Simulation summary

PBEsol run on RhCo in P-6m2, +2% biaxial strain in the (0001) plane finished: atomic volume = 12.6 Å³/atom
r²SCAN run on Ba4Y2ScGaSe10 in Cm finished: calculated E_gap = 1.47 eV
r²SCAN run on LiScFe₂O₄ in P4/mmm, #123, at 8 GPa finished: electronic density of states near the Fermi level (within about 0.2 eV) = 0.281 states/eV per atom, near-E_F spin polarization = -53.80 %, largest local spin magnetic moment μ_spin = 3.040 μ_B
HSE06@PBE run on alpha-CsPbI3 in Pm-3m finished: calculated E_gap = 1.88 eV
PBEsol run on MnFe2Pt4Ni5 in Pmmm, -2% uniaxial strain along [100] finished: distance from manganese to the furthest atom in its first coordination sphere = 2.622 Å, mean transverse normal strain = 0.759 %
PBE run on Fe₉Pt₂Pd in P4/mmm, #123, +4.5% biaxial strain in the (100) plane, other dimensions held finished: ⟨d_NN⟩ = 2.681 Å, minimum first-shell distance around Fe = 2.681 Å, distance from iron to the furthest atom in its first coordination sphere = 2.774 Å
vdW-DF run on MoC in P6₃/mmc, #194, on the lattice of MoN finished: calculated E_gap = 0.00 eV; vs observed: unstrained MoC (NaCl type, Fm-3m): band gap = 0 eV (a metal, no gap)
revPBE run on Cr₂HfTiN₄ in P2/m, #10 (remark: doubtful) finished: net spin moment = 0.52 μB/atom
LDA+SOC run on ScTe in Fm3̄m, #225 (remark: without LO-TO splitting) finished: ω_max(Γ) = 220 cm-1
PET-MAD-S 1.6 (machine-learned potential) run on Zr₄TaNbMo₂N₈ in Fmm2, #42, +1% biaxial strain in the (001) plane finished: atomic volume = 11.2 Å³/atom
PBE run on Fe₇Ni in Cmmm, #65 finished: net spin moment = 2.08 μB/atom
PBE run on BaTaTe₃ in P6₃/mmc, #194 finished: E_form = -0.83 eV atom⁻¹
PET-OMat-S (machine-learned potential) run on Y₂GaN₃ in I4/mmm, #139, on the lattice of Y2InN3 finished: modulus of rigidity (Hill average) = 83.32 GPa, aggregate Young's modulus Y (VRH) = 195.2 GPa, C11 = 246.2 GPa, C12 = 12.93 GPa, C13 = 60.24 GPa, C33 = 142.5 GPa
GFN1-xTB (tight binding) run on CSi₇ in Cm, #8 finished: electronic density of states near the Fermi level (within about 0.2 eV) = 0.113 states/eV per atom
PBE+U run on Li2Mn3TeO8 in P63mc finished: E_form = -2.01 eV atom⁻¹
PET-OMat-S (machine-learned potential) run on MnCd₂ZnO₄ in P3m1, #156 finished: bulk modulus B_0 = 100 GPa
r²SCAN run on Zr₂S₃Te in P3m1, #156 finished: electronic density of states near the Fermi level (within about 0.2 eV) = 0.417 states/eV per atom
PBEsol run on HgB₂TiO₆ in R3̄, #148, +0.75% biaxial strain in the (0001) plane finished: calculated direct band gap = 2.524 eV
PBEsol run on Pb₃Si₃N₈ in R3, #146 finished: calculated E_gap = 0.28 eV
MACE-MPA-0 (machine-learned potential) run on orthorhombic ZnSiN₂ in Pna2₁, #33, +0.5% uniaxial strain along [100] finished: atomic volume = 10.7 Å³/atom
PBE run on CdZn5S6 in Cm, +2.4% biaxial strain in the (100) plane, other dimensions held finished: ⟨d_NN⟩ = 2.401 Å, minimum first-shell distance around S = 2.358 Å, distance from sulfur to the furthest atom in its first coordination sphere = 2.582 Å
r²SCAN run on LuScSi₂O₇ in C2, #5, at 8 GPa finished: atomic volume = 11.5 Å³/atom
rigid-ion Morse (force field) run on Sr₂ZrSnO₆ in P4/m, #83, -1% biaxial strain in the (001) plane finished: atomic volume = 13.6 Å³/atom
PET-OMat-S (machine-learned potential) run on NiAg₂Cu₄ in I4mm, #107, at 4 GPa finished: atomic volume = 13.0 Å³/atom
PBEsol run on Tl in Fm3̄m, #225 finished: atomic volume = 28.4 Å³/atom; vs observed: Tl (P63/mmc): volume = 28.57 Å³/atom (297 K, diffraction)
WC run on CoAl₃ in P4₂/mnm, #136 finished: calculated E_gap = 0.00 eV
RPBE run on RuCuAl in F4̄3m, #216, -3% biaxial strain in the (111) plane finished: energy difference ΔE with respect to the unstrained lattice = 8.623 meV/atom
PBEsol run on FeCoPtNi in Pmmm, #47, +2.4% biaxial strain in the (010) plane, other dimensions held finished: ⟨d_NN⟩ = 2.573 Å, minimum first-shell distance around Co = 2.573 Å, distance from cobalt to the furthest atom in its first coordination sphere = 2.632 Å
PBEsol run on NaTlSb2Te4 in C2/m finished: a-axis length = 15.41 Å, unit-cell parameter b = 4.389 Å, cell parameter along the c axis = 7.595 Å, ρ_calc = 6.432 g/cm3, ⟨d_NN⟩ = 3.088 Å, β angle of the conventional unit cell = 99.39 deg
HSE06@PBE run on CdPb₃O₄, two-dimensional crystal finished: calculated direct band gap = 3.338 eV
rev-vdW-DF2 run on GeSb₂S₂Te₂ in R3m, #160 finished: atomic volume = 26.3 Å³/atom
PBEsol run on Fe₂SSe in P4mm, #99 (remark: doubtful) finished: electronic density of states near the Fermi level (within about 0.2 eV) = 0.646 states/eV per atom, average electron speed at the Fermi level = 2.661 10⁵ m/s